Simulation summary

nickel disulphide (space group P6₃mc), uniaxial strain ε = -2.4% along [112̄0]; rVV10; average volume per atom 17 A^3/atom; vs measured: unstrained NiS2 (Pa-3): volume 15.33 Å³/atom (diffraction)
FeAu (space group P4/mmm); EAM (force field); average volume per atom 14 A^3/atom
AuPbSeF (space group P4/nmm); optB88-vdW; average volume per atom 21 A^3/atom
Hg₃MgSe₄ (space group Pc), uniaxial strain ε = +2% along [001]; r2SCAN; average volume per atom 29 A^3/atom